Mn8FeGe in P4/n by r2SCAN meta-GGA => magnetic moment 0.0 Bohr magnetons per atom
Al2NiCl8 in C2/m by r2SCAN+rVV10 (remark: the magnetic order is undecided) => magnetic moment 0.0 Bohr magnetons per atom
Cr3Fe2ZnO8 in R-3m by r2SCAN meta-GGA => magnetic moment 0.0 Bohr magnetons per atom
SnIr2Zr2 in Immm by r2SCAN meta-GGA => magnetic moment 0.0 Bohr magnetons per atom
NiDyB4 in Imma by DFT (PBE) (remark: 4f moments left out) => magnetic moment 0.0 Bohr magnetons per atom
YPt4Al4 in P63/mmc by r2SCAN meta-GGA => magnetic moment 0.0 Bohr magnetons per atom
CuBi2CsS4 in C2/m by r2SCAN+rVV10 => magnetic moment 0.0 Bohr magnetons per atom
OsCrSr2O6 in Pmma by r2SCAN+U => magnetic moment 0.0 Bohr magnetons per atom [expt.: OsCrSr2O6 (R-3): saturation moment per atom = 0.022 μB (polycrystal, 4.5 K, vibrating-sample magnetometry up to 35 T)]
Rb2SbBrCl4 in P1 by r2SCAN+rVV10 => magnetic moment 0.0 Bohr magnetons per atom
TaWC in P4/mmm by DFT (PBE) => magnetic moment 0.0 Bohr magnetons per atom
CdUO4 in Cmmm by DFT (PBE) => magnetic moment 0.0 Bohr magnetons per atom
rock-salt ThAs by DFT (PBEsol) => magnetic moment 0.0 Bohr magnetons per atom
KCsTe in Pbca by r2SCAN meta-GGA => magnetic moment 0.0 Bohr magnetons per atom
orthorhombic BeSiN2 in Pna21 by DFT (PBE) => magnetic moment 0.0 Bohr magnetons per atom
Tl4CsBr5 in C2/m by r2SCAN+rVV10 => magnetic moment 0.0 Bohr magnetons per atom
Ruddlesden–Popper Ru2Sr3O7 in I4/mmm by r2SCAN meta-GGA (remark: the magnetic order is undecided) => magnetic moment 0.3 Bohr magnetons per atom